TiNbAl (Imm2) by DFT (r2SCAN) => resistivity at 300 K 54.7 μΩ cm
Y-Cu-Ga compound YCuGa5 (P4/mmm) by DFT (r2SCAN) => resistivity at 300 K 20.9 μΩ cm
hexagonal close-packed Zr by DFT (r2SCAN) => resistivity at 300 K 41.8 μΩ cm [measured: resistivity 42.9 μΩ cm (298 K)]
V2MoSi (Ama2) by DFT-PBEsol (remark: doubtful) => resistivity at 300 K 85.0 μΩ cm
CdSc4C2S (P-6m2), on the lattice of MgSc4C2S by DFT-PBEsol => resistivity at 300 K 92.7 μΩ cm
Mo2N (molybdenum nitride) (Pnnm) by DFT-PBEsol => resistivity at 300 K 28.0 μΩ cm
Sc4ZrRh (P4/mmm) by DFT (r2SCAN) => resistivity at 300 K 78.5 μΩ cm
Zr3TiN4 (Pmm2) by DFT-PBEsol => resistivity at 300 K 18.4 μΩ cm
W-Mo-Ru-Pt compound W2Mo2Ru3Pt (Cmm2) by DFT-PBEsol => resistivity at 300 K 33.9 μΩ cm
YZrTe (yttrium zirconium telluride) (P4/nmm), same cell size and shape as ScZrTe by DFT (r2SCAN) => resistivity at 300 K 21.0 μΩ cm
ZrNiGe (zirconium nickel germanide) (P63mc) by DFT (r2SCAN) (remark: doubtful) => resistivity at 300 K 39.6 μΩ cm
HfPd2P2 (hafnium palladium phosphide) (P-3m1) by DFT (r2SCAN) => resistivity at 300 K 24.9 μΩ cm
TaMoW3 (I4mm) by DFT (r2SCAN) => resistivity at 300 K 4.4 μΩ cm
TaTiMo2P4 (tantalum titanium molybdenum phosphide) (Pmm2) by DFT-PBEsol => resistivity at 300 K 22.9 μΩ cm
PdRhIn2 (P4/mmm) by DFT (r2SCAN) => resistivity at 300 K 14.7 μΩ cm
ZrNi4Ag (F-43m), +2.4% biaxial strain in the (001) plane by DFT-PBEsol => resistivity at 300 K 14.4 μΩ cm
Ba-Ca-Au-Ag compound BaCaAuAg (Amm2) by DFT-PBEsol => resistivity at 300 K 23.7 μΩ cm
Nb3GaC2 (niobium gallium carbide) (P63/mmc) by DFT (r2SCAN) => resistivity at 300 K 65.7 μΩ cm
W-Pd-Cu compound WPd3Cu2 (P4/mmm) by DFT-PBEsol => resistivity at 300 K 13.3 μΩ cm
Ca-Mg-Pt compound CaMg2Pt2 (I4/mmm), same cell size and shape as CaMg2Au2 by DFT (r2SCAN) => resistivity at 300 K 8.9 μΩ cm
Sc3HfAl2C2 (scandium hafnium aluminum carbide) (P3m1) by DFT-PBEsol (remark: doubtful) => resistivity at 300 K 117.4 μΩ cm
ZrTi2PdO (zirconium titanium palladium oxide) (I4/mcm) by DFT-PBEsol => resistivity at 300 K 55.7 μΩ cm
ZrTiNSe (R3m) by DFT-PBEsol => resistivity at 300 K 30.2 μΩ cm
MnP-type WP (Pnma), +2% uniaxial strain along [100] by DFT-PBEsol => resistivity at 300 K 36.4 μΩ cm [measured: unstrained WP (orthorhombic MnP-type (B31), Pnma): resistivity 40 μΩ cm (single crystal, 295 K, four-probe resistivity)]
Ta-Cu compound TaCu (Cmcm) by DFT (r2SCAN) => resistivity at 300 K 39.4 μΩ cm
La-Cd compound LaCd2 (Fd-3m) by DFT (r2SCAN) => resistivity at 300 K 40.5 μΩ cm
V-W-Pt compound VWPt2 (Cmmm) by DFT-PBEsol => resistivity at 300 K 18.5 μΩ cm
Ag6InSb (silver indium antimonide) (P-6m2) by DFT-PBEsol => resistivity at 300 K 11.8 μΩ cm
Ba2SrNa (Cmm2), on the lattice of Ba2SrCa by DFT-PBEsol => resistivity at 300 K 56.7 μΩ cm
Sc-Ir-In compound ScIr2In (P4/mmm) by DFT (r2SCAN) => resistivity at 300 K 10.5 μΩ cm
Ca-Pd-Au compound Ca2PdAu (Amm2) by DFT-PBEsol => resistivity at 300 K 9.8 μΩ cm
Mo2WB2 (molybdenum tungsten boride) (P4/mbm) by DFT (r2SCAN) => resistivity at 300 K 22.6 μΩ cm